First-principles data

compound & space group & case & functional & remark & top zone-centre optical mode [cm⁻¹] & experiment \\
\hline
Sc$_{2}$InAlN$_{4}$ & Cmmm & - & PET-OMAD-S+D3(BJ) (machine-learned potential) & without LO-TO splitting & 661 & - \\
Sr3Ca3SiS8 & R-3m & - & SevenNet-0 (machine-learned potential) & without LO-TO splitting & 299 & - \\
Zn$_{5}$S$_{2}$SeTe$_{2}$ & Cm & - & Stillinger-Weber (force field) & without LO-TO splitting & 430 & - \\
ScVO$_{4}$ & Cmcm & - & PBEsol & without LO-TO splitting & 928 & ScVO4 (I41/a): highest zone-centre phonon = 826.1 cm⁻¹ (powder, Raman) \\
MoIr3 & P63/mmc & +1.5% biaxial strain in the (0001) plane, other dimensions held & r2SCAN & without LO-TO splitting & 206 & - \\
CaNiCu$_{2}$ & R3m & - & HSE06 & without LO-TO splitting & 248 & - \\
1T-SnSe2 & P-3m1 & - & r2SCAN+D3(BJ) & without LO-TO splitting & 251 & - \\
La$_{4}$Mg$_{3}$Ga & R-3m & under uniaxial strain of -1.5% in the [1-100] direction & r2SCAN & without LO-TO splitting & 211 & - \\
MgTiGa$_{2}$ & P4/mmm & +1.6% axial strain along [001] at fixed cross-section & HSE06 & without LO-TO splitting & 323 & - \\
MgPtP & P-6m2 & - & PBEsol & without LO-TO splitting & 361 & - \\
Ca$_{2}$Ag & I4/mmm & - & BLYP & without LO-TO splitting & 163 & - \\
Rb$_{2}$CdF$_{4}$ & I4/mmm & -0.8% equibiaxial strain in (001) & r2SCAN+D3(BJ)-ATM & without LO-TO splitting & 462 & - \\
In$_{2}$SnSb & R3m & - & MACE-MPA-0 (machine-learned potential) & without LO-TO splitting & 109 & - \\
ordered In$_{0.75}$Al$_{0.25}$Sb & Pm & - & PBEsol & without LO-TO splitting & 295 & - \\
AlB2-type TiB$_{2}$ & P6/mmm & - & r2SCAN & without LO-TO splitting & 894 & - \\
Pb$_{3}$ZnSTe$_{3}$ & R3m & same cell size and shape as Hg$_{3}$ZnSTe$_{3}$ & r2SCAN & without LO-TO splitting & 361 & - \\